## Mg3Al in #221
GGA-PBEsol results
average volume per atom: 20.7 A^3/atom

## MoAg in #65, +1.6% equibiaxial strain in (001)
LDA results
average volume per atom: 15.6 A^3/atom

## ordered Hf0.25Zr0.75 in #194, +1.6% equibiaxial strain in (0001)
PET-OMAD-S (machine-learned potential) results
average volume per atom: 22.7 A^3/atom

## NiPdSi2 in #31
PET-OMat-S (machine-learned potential) results
average volume per atom: 13.6 A^3/atom

## LaAgSTe in #14, -1.6% equibiaxial strain in (010)
GGA-PBE results
average volume per atom: 25.2 A^3/atom

## HgInAlTe4 in #82, -1.2% [110] uniaxial strain
MACE-MPA-0 (machine-learned potential) results
average volume per atom: 35.2 A^3/atom

## In4YB3N8 in #156
MACE-MPA-0 (machine-learned potential) results
average volume per atom: 12.4 A^3/atom

## NbTi3O8 in #10, +0.5% equibiaxial strain in (010)
GFN1-xTB (tight binding) results
average volume per atom: 9.5 A^3/atom

## ZrTi2N3 in Immm
GGA-PBEsol results
average volume per atom: 10.2 A^3/atom

## IrPd3Si4 in #6
MACE-MPA-0 (machine-learned potential) results
average volume per atom: 14.7 A^3/atom

## PbIn2ZrO6 in #155
PET-OMat-S (machine-learned potential) results
average volume per atom: 14.1 A^3/atom

## YCo5 in #191
GGA-PBEsol results
average volume per atom: 13.1 A^3/atom
experimental value: volume 14.06 Å³/atom (diffraction)

## tetragonal GeO2, P = 6 GPa
GGA-PBEsol results
average volume per atom: 9.2 A^3/atom
experimental value: GeO2 (P42/mnm) at ambient pressure: volume 9.26 Å³/atom (diffraction)

## B2 AuZn
PBE+D4 results
average volume per atom: 15.5 A^3/atom
experimental value: volume 15.48 Å³/atom (diffraction)

## Pb2SnTiO6 in #123
GGA-PBE results
average volume per atom: 13.2 A^3/atom

## Pb2OTe in #166
GGA-PBE results
average volume per atom: 25.6 A^3/atom

## Li2Ti3NbO8 in R-3m
GGA-PBE results
average volume per atom: 11.1 A^3/atom

## Cs4CdAsP in #160
r2SCAN+D3(BJ) results
average volume per atom: 45.9 A^3/atom

## GdIn in #221
GGA-PBEsol results
average volume per atom: 26.2 A^3/atom
experimental value: volume 28.09 Å³/atom (diffraction)

## ordered GaP0.5As0.5 in #31, +2% equibiaxial strain in (001)
MACE-MPA-0 (machine-learned potential) results
average volume per atom: 22.6 A^3/atom

## MgCdGa in I-4m2
SevenNet-0 (machine-learned potential) results
average volume per atom: 24.0 A^3/atom

## V3CrO8 in #65, +1.5% equibiaxial strain in (001)
GGA-PBEsol results
average volume per atom: 9.7 A^3/atom

## NbSe2 in Pa-3, at 3 GPa
GGA-PBEsol results
average volume per atom: 20.5 A^3/atom
experimental value: NbSe2 (P-6m2) at ambient pressure: volume 22.24 Å³/atom (diffraction)

## willemite-II Si3N4
LDA results
average volume per atom: 9.5 A^3/atom
experimental value: Si3N4 (P63/m): volume 10.39 Å³/atom (150 K, diffraction)

## D019 Fe3Ga
PET-OMat-S (machine-learned potential) results
average volume per atom: 12.2 A^3/atom
experimental value: Fe3Ga (Pm-3m): volume 12.67 Å³/atom (diffraction)

## Ge5Si7 in #156, +1% [1-100] uniaxial strain
GFN1-xTB (tight binding) results
average volume per atom: 23.0 A^3/atom

## ordered Al0.25Ga0.75N in #156
GGA-PBEsol results
average volume per atom: 11.1 A^3/atom

## phenacite-type Ge3N4, +2.4% equibiaxial strain in (0001)
SevenNet-0 (machine-learned potential) results
average volume per atom: 13.2 A^3/atom

## Mo3ReS8 in Imm2, -0.5% biaxial strain in the (010) plane
GFN1-xTB (tight binding) results
remark: doubtful: it relaxed to a cell whose proportions differ from the given one's by over 8%
average volume per atom: 17.6 A^3/atom

## Ti2VCN2 in #164, +1.6% [0001] uniaxial strain
GFN1-xTB (tight binding) results
average volume per atom: 8.9 A^3/atom

## L11 NiCu
MEAM (force field) results
average volume per atom: 11.3 A^3/atom

## ordered Sn0.625Ge0.375 in #215
GGA-PBE results
average volume per atom: 31.9 A^3/atom